Simulation summary

hexagonal LiPbSi in P63/mmc was studied in r²SCAN, where its volume equals 21 A^3/atom.
tetragonal Pt8In2Bi in P4/mmm was studied in GGA-PBE, where its mass per unit volume equals 16.83 g cm⁻³, its average nearest-neighbor distance ⟨dNN⟩ equals 2.846 Å, its unit-cell edge length a equals 4.047 Å, its unit-cell parameter c equals 12.05 Å and its average Bi-site bond length (8 nearest neighbors) equals 2.837 Å.
Within GGA-PBE, tetragonal B2SbP in P-4m2 is found to have an incompressibility of 122 GPa.
Within GGA-PBE, tetragonal potassium cobalt fluoride (KCoF3) in P4/mmm is found to have a volume of 14 A^3/atom. In experiments on KCoF3 (Pm-3m), the volume is 13.49 Å³/atom (diffraction).
trigonal Cd4Hg2SSe5 in P3m1 was studied in Stillinger-Weber (force field) (remark: without LO-TO splitting), where its maximum zone-center phonon frequency (no LO-TO splitting) equals 340 cm^-1.
Within r²SCAN, tetragonal In5GaAs6 in P-4m2 (under 1 GPa) is found to have a relative volume change of -1.597 %.
Within LDA, monoclinic Ni2Cu5 in C2/m (biaxially strained by +3.6% in the (001) plane) is found to have an electronic density of states near the Fermi level (within about 0.2 eV) of 0.535 states/eV per atom.
Within PET-OMat-S (machine-learned potential), Ru2CoNiAl4 in R-3m is found to have a volume of 13 A^3/atom.
hexagonal NbReS4 in P-6m2 (under 1.5 GPa) was studied in rev-vdW-DF2, where its electronic density of states near the Fermi level (within about 0.2 eV) equals 0.760 states/eV per atom.
Within HSEsol, rhombohedral VCr2AlO6 in R3 (biaxially strained by -2% in the (0001) plane) (remark: not the ground state) is found to have a calculated energy band gap of 3.1 eV.
Within r²SCAN, monoclinic Cd2Hg2Se3Te in Pm (strained +6.75% in shear between [100] and [001]) (remark: doubtful: so small a gap may close between the k-points) is found to have a calculated energy band gap of 0.1 eV.
Within vdW-DF, monoclinic SnZnGe2N4 in Cm (remark: doubtful: the gap is so narrow that the bands may be inverted) is found to have an electron effective mass m* of 0.43 m_0.